Simulation summary

ZnPtF6 (space group R-3); r²SCAN; density 6.33 g/cm³; energy above competing phases -85 meV/atom; cohesive energy 3.48 eV/atom; vs experimental value: density = 6.31 g/cm³ (LiSbF6 type, powder)
Zr2AlN (space group No. 194), (10-11) face; GGA-PBEsol; work function 3.92 eV
Hf3Ir5B2 (space group No. 127); GGA-PBEsol; shear modulus 134 GPa; Young's modulus 345 GPa
TaBe12 (space group No. 139); r²SCAN; bulk modulus 140 GPa
Ti2AlGe3 (space group No. 38); r²SCAN; density 5.95 g/cm³; energy above competing phases -7 meV/atom; cohesive energy 4.57 eV/atom; states at Fermi level 0.30 per eV per atom
Sr4SnO6 (space group No. 167); r²SCAN; binding energy of a hydrogen-like donor 31.1 meV; orbital radius of a hydrogen-like donor 15.2 Å; static permittivity that screens a point charge 15.1
Bi4Ru6O19 (space group No. 1); r²SCAN; formation energy -1.14 eV per atom
K2HfO3 (space group No. 193), (10-12) face; r²SCAN; surface energy 0.70 J/m²
1T-ZrSe2 (space group P-3m1); HSE; theoretical band gap 0.96 eV; vs experimental value: band gap = 1.18 eV
LaPd2Ga3 (space group No. 191), (30-31) face; GGA-PBEsol; surface energy 1.31 J/m²
Mg30CoMnO32 (space group P4/mmm); r2SCAN+U; formation energy -2.95 eV per atom
Ti3PtC (space group No. 167); r²SCAN; volume 14.2 Å³ per atom
FePd2Au (space group P4/mmm); OFR2; density 13.19 g/cm³; states at Fermi level 0.61 per eV per atom
GdSbI6 (space group C2); r2SCAN+rVV10; barrier to sliding 1.26 meV/Å²; barrier to sliding, at the harder gap if there are two 1.26 meV/Å²
Ti2NbSi (space group P42/n), (101) surface; r²SCAN; work function 3.94 eV
UTaC2 (space group No. 166); GGA-PBEsol; formation energy -0.52 eV per atom
ReOs3 (space group P63/mmc), (0001) surface; r²SCAN; surface energy 3.20 J/m²
Al2Te4O11 (space group No. 4), spin-restricted; r2SCANh; formation energy -1.72 eV per atom
AgSb4Se7 (space group No. 164); r2SCAN+rVV10; density 6.15 g/cm³; energy above competing phases 8 meV/atom; cohesive energy 3.02 eV/atom; states at Fermi level 0.30 per eV per atom
PdSe (space group No. 135), interstitial Au; the study of a defect (r2SCAN, against HSE06's band edges); defect's formation energy in mid-gap, under the growth that favours it 0.94 eV; interstitial's formation energy in mid-gap, from its element 0.94 eV
Ti2NbO5 (space group C2/m), (001) surface; r²SCAN; work function 4.10 eV
Ag2PbGeS4 (space group No. 40); HSE; theoretical band gap 2.52 eV; vs experimental value: band gap = 1.68 eV (orthorhombic)
ZnAl2 (space group P-3m1), interstitial H; r²SCAN; binding energy of one added H atom -0.75 eV; volume that one added H atom takes up 3.4 Å³; change of the cell's net moment with one H atom added 0.00 μB
AgBiSCl2 (space group Cmcm); HSE; theoretical band gap 2.03 eV